PBEsol on HSE06 bands+SOC gives InN (indium nitride) an electron mobility at 300 K (mean over directions) of 4924 cm²/(V s), an electron mobility at 300 K (in the basal plane) of 5156 cm²/(V s), an electron mobility at 300 K (along c) of 4462 cm²/(V s), an electron mobility at 300 K (in the strained plane, on average) of 5156 cm²/(V s), an electron mobility at 300 K (normal to the strained plane) of 4462 cm²/(V s) and a hole mobility at 300 K (mean over directions) of 51.69 cm²/(V s). In experiments on InN (P63mc), the electron mobility is 3200 cm²/(V s) (wurtzite, 298 K, low doping), the electron mobility is 3200 cm²/(V s) (wurtzite) and the hole mobility is 30 cm²/(V s) (wurtzite, 300 K). r2SCAN meta-GGA gives AlN (aluminum nitride) (+0.5% (0001) biaxial strain) a computed band gap of 4.79 eV. In experiments on unstrained AlN (2H, P63mc), the band gap is 6.2 eV (300 K). DFT (PBEsol) gives ZrMoC2 (zirconium molybdenum carbide) (P-6m2) a density of 7.838 g/cm³, a mean distance to the nearest neighbour of 2.205 Å, a lattice constant a of 3.100 Å, a lattice constant c of 5.376 Å and a mean distance from the Mo site to its 6 nearest neighbours of 2.169 Å. DFT (PBEsol) predicts that β-HgS (F-43m) has a lattice constant a of 5.883 Å, a density of 7.590 g/cm³, a mean distance to the nearest neighbour of 2.547 Å and a mean distance from Hg to its 4 nearest neighbours of 2.547 Å. Measurements on it find a = 5.85 Å (zincblende, 300 K) and a density of 7.712 g/cm³ (metacinnabar, X-ray). r2SCAN meta-GGA gives Cu (copper) (+1.6% (001) biaxial strain) (remark: doubtful) an energy relative to the unstrained cell of 1.727 meV/atom. optB88-vdW gives PbTiO3 (P4mm) (+1% biaxial strain in the (001) plane) a volume of 12.9 Å³/atom. In the lab, unstrained PbTiO3 (P4mm) shows a volume of 12.66 Å³/atom (90 K, diffraction). DFT (PBEsol) predicts that CN2Ti2V (I4/mmm) has a volume of 9.1 Å³/atom. DFT-LDA gives marcasite iron disulfide (Pnnm) (uniaxial strain ∥ [001]: +3%) a volume of 13.1 Å³/atom. As measured, unstrained FeS2 (Pnnm) has a volume of 13.61 Å³/atom (diffraction).